K2PdBr4 (potassium tetrabromopalladate) (P4/mmm, #123) was studied in HSE06, where its calculated bandgap energy equals 2.50 eV. Experimentally, K2PdBr4 (P4/mmm) has an optical gap of 1.82 eV (single crystal, 8 K, optical absorption).
Within PBEsol, zirconium vanadium selenide (ZrVSe4) (Pc, #7) is found to have an E_f of -0.86 eV per atom.
Within PBE, the (010) surface of Ag2ZnSnO4 (C2/m) (4.8 Å film) is found to have a mean nearest-neighbour distance of 2.009 Å, an extent of the slab's atomic coordinates along the surface normal of 3.393 Å and a minimum interatomic distance of 1.940 Å.
The point defect V_N^0 in MoN (molybdenum mononitride) (P6_3/mmc, #194) (in the nitrogen-rich limit, using a cell of 32 atoms) was studied in RPBE (remark: doubtful: it includes the strain energy of another functional's geometry), where its formation enthalpy equals 1.28 eV.